Formula  Symmetry  Case  measured  Method  Longitudinal wave velocity of the polycrystalline aggregate [km s⁻¹]  Polycrystalline transverse sound velocity [km s⁻¹]  Debye characteristic temperature from elastic data [K]
tetragonal Co<sub>3</sub>Pt  I4/mmm, #139  -  -  DFT-PBEsol  5.422  2.874  420.9
purple plague (gold dialuminide)  -  -  Debye temperature 192 K (from 197Au recoil-free fraction, Mössbauer recoil-free fraction)  SevenNet-l3i5 (machine-learned potential)  4.179  1.674  213.2
trigonal Fe<sub>4</sub>InGa  P-3m1, #164  1 + 1 superlattice  -  DFT (r2SCAN)  5.137  2.628  367.6
cubic TaFe<sub>4</sub>Zn  F-43m, #216  -  -  DFT-PBEsol  5.776  3.118  451.6
cubic NbIrNi<sub>4</sub>  F-43m, #216  -  -  PET-OMat-S (machine-learned potential)  5.764  3.125  449.8
rocksalt zirconium(III) nitride  Fm-3m, #225  -  Debye temperature 515 K (calorimetric, heat capacity)  PET-MAD-S 1.6 (machine-learned potential)  7.327  4.289  615.7
L21 TaNi<sub>2</sub>Al  -  -  Debye temperature 299 K (calorimetric, low-temperature specific heat)  PET-OMat-S (machine-learned potential)  5.124  2.295  325.1
rocksalt indium(II) selenide  -  -  InSe (hexagonal): Debye temperature 190 K  MACE-MPA-0 (machine-learned potential)  3.038  1.633  182.1
tetragonal FeIr<sub>4</sub>ZnGa<sub>2</sub>  P4/mmm, #123  -  -  DFT-PBEsol  4.942  2.528  354.4
clausthalite (lead monoselenide)  -  -  longitudinal speed of sound 3200 m/s (300 K, ultrasonic pulse-echo), transverse speed of sound 1760 m/s, or 1.76 km/s (NaCl type), Debye temperature 141 K (rock-salt)  PET-MAD-S 1.6 (machine-learned potential)  3.094  1.655  178.0
FeCoRuGe  R-3m  2 + 2 superlattice  -  DFT (r2SCAN)  6.001  3.079  442.4
rocksalt indium monoarsenide  -  -  InAs (F-43m): longitudinal speed of sound 4.28 km/s, transverse speed of sound 2.35 km/s; InAs (sphalerite, F-43m): Debye temperature 249 K  MACE-MPA-0 (machine-learned potential)  3.836  1.998  232.7
tetragonal HfFeZn<sub>2</sub>Ag<sub>2</sub>  P-4m2, #115  2 + 2 superlattice  -  DFT (r2SCAN)  4.282  2.268  297.8
cubic TiRhCu<sub>4</sub>  F-43m, #216  -  -  hybrid DFT (HSE06)  4.828  1.811  262.4
rocksalt zirconium(IV) carbide  Fm-3m, #225  -  longitudinal speed of sound 8.24 km/s (298 K), Debye temperature 617 K (NaCl type, 298 K, diffraction, X-ray Debye-Waller factors)  PET-OMAD-S (machine-learned potential)  7.873  4.576  647.5
Zr3In  Pm-3n  -  -  PET-OMAD-S (machine-learned potential)  4.276  2.054  246.7